DFT results

When Al₇MoNi₃W [P312, no. 149] is calculated with EAM (force field) (remark: doubtful: it relaxed to a cell whose proportions differ from the given one's by over 8%), the mean atomic volume is 15.2 Å^3/atom.
When Ga₂SSe [P-6m2, no. 187] (-0.5% biaxial strain parallel to (0001)) is calculated with PET-OMat-S+D3(BJ) (machine-learned potential), the mean atomic volume is 22.8 Å^3/atom.
When RhRu₅ [P-3m1, no. 164] is calculated with SevenNet-l3i5 (machine-learned potential), the mean atomic volume is 14.0 Å^3/atom.
When AlB₃N₄ [P-43m, no. 215] is calculated with PBEsol, the mean atomic volume is 7.0 Å^3/atom.
When K₂O₂Pb [Immm, no. 71] is calculated with AM05, the mean atomic volume is 23.1 Å^3/atom.
We ran PBE+U on Hg3Co3B4O12 [R3] and found that its mean atomic volume is 12.8 Å^3/atom.
We ran MACE-MPA-0+D3(BJ) (machine-learned potential) on cubic perovskite GaLaO₃ and found that its mean atomic volume is 11.8 Å^3/atom. Experiment gives GaLaO3 (Pnma) a volume of 11.78 Å³/atom (diffraction).
When TlAuNP [R3m] (at 3 GPa) is calculated with r2SCAN+D3(BJ), the mean atomic volume is 18.9 Å^3/atom.
When zinc-blende CSi (pressure: 5 GPa) is calculated with LAK, the mean atomic volume is 10.2 Å^3/atom. Experimentally, CSi (F-43m) at ambient pressure has a volume of 10.35 Å³/atom (diffraction).
We ran LDA on Ag₃Bi₂S₆Sb [P-3m1, no. 164] (pressure: 6 GPa) and found that its mean atomic volume is 19.3 Å^3/atom.
We ran PBEsol on cubic K2TeCl6 [Fm-3m] and found that its mean atomic volume is 28.4 Å^3/atom. Measurements on it find a volume of 28.96 Å³/atom (diffraction).
We ran PET-OMAD-S (machine-learned potential) on vacancy-ordered double perovskite Br₆Cs₂Sn [Fm-3m, no. 225] and found that its mean atomic volume is 35.0 Å^3/atom.
We ran r2SCAN on Co₂NiSi₃V₃ [P3m1, no. 156] (+0.8% axial strain in the [1-100] direction) and found that its mean atomic volume is 13.3 Å^3/atom.
We ran PBEsol on Cs₂O₁₂SrV₄ [P4/mmm, no. 123] (-3% axial strain in the [001] direction) and found that its mean atomic volume is 18.1 Å^3/atom. Measurements on unstrained Cs2O12SrV4 (P4/mmm) find a volume of 18.40 Å³/atom (diffraction).
When In3TeSeS [Cm] (at 3 GPa) is calculated with r2SCAN+D3(BJ), the mean atomic volume is 28.2 Å^3/atom.
When rhombohedral AsF₆K is calculated with PBE+D3, the mean atomic volume is 14.2 Å^3/atom. Measurements on it find a volume of 14.17 Å³/atom (291 K, diffraction).